Computed values

We ran GGA-PBEsol on scheelite yttrium niobate (external pressure of 3 GPa) and found that its mean atomic volume is 11.9 Å3/atom. In experiments on YNbO4 (C2/c) at ambient pressure, the volume is 12.22 Å³/atom (diffraction). When L10 NiFe is calculated with r²SCAN (remark: not the ground state), the enthalpy of formation is 0.08 eV per atom. When hexagonal Ti$_4$AuAsO$_2$ [P$\bar{6}$m2, hexagonal] is calculated with MACE-MPA-0 (machine-learned potential) (remark: doubtful: it relaxed to a cell whose proportions differ from the given one's by over 8%), the bulk elastic modulus is 157 GPa. When rhombohedral Sc$_2$SbPO$_6$ [R3m, rhombohedral] is calculated with LAK, the CBM effective mass is 1.09 m₀. When Ca2SnO4 [Pbam] (+1.5% biaxial strain in the (010) plane) is calculated with PBEsol+D3(BJ), the calculated minimum vertical band gap is 2.599 eV. As measured, unstrained Ca2SnO4 (Pbam) has a band gap of 5.05 eV. We ran r²SCAN on CsInSnF6 [P312] and found that its enthalpy of formation is -2.64 eV per atom. When TiFeSi [P63/mmc] (on the lattice of TiFeGe) is calculated with GGA-PBEsol, the average DOS within approximately ±0.2 eV of the Fermi level is 0.923 states/eV per atom. We ran LDA on tetragonal CrRePt$_6$ [P4/mmm, tetragonal] and found that its mean atomic volume is 14.5 Å3/atom. When trigonal ZrTaGeSn [P3m1, trigonal] is calculated with GGA-PBEsol, the enthalpy of formation is -0.29 eV per atom. When TaNb3N4 [Cm] is calculated with r²SCAN (remark: doubtful), the enthalpy of formation is -1.34 eV per atom. We ran r²SCAN on NaBeBi [P4/nmm] and found that its harmonic mean of the directional hole effective masses is 0.151 m₀. We ran GGA-PBEsol on monoclinic RbNaCdTe$_2$ [C2, monoclinic] and found that its lattice parameter along the a axis is 6.652 Å, its b lattice parameter is 6.650 Å, its unit-cell edge length c is 8.295 Å, its ρ is 4.702 g/cm3 and its average nearest-neighbor distance is 3.133 Å.